Calculated properties

SOGGA gives ScLuLa₂O₆ (P6̄m2) a volume of 18.9 Å^3/atom.

LDA gives CuMg₂ (P3̄m1) a volume of 17.5 Å^3/atom. When CuMg2 (Fddd) is measured, the volume is 18.22 Å³/atom (diffraction).

SevenNet-l3i5 (machine-learned potential) gives FeHf₃Sc₂ (P6₃/mmc) a volume of 21.3 Å^3/atom.

HSE06 gives AlRh₂W (P4/mmm) ((100) plane strained biaxially by +2%) a volume of 14.1 Å^3/atom.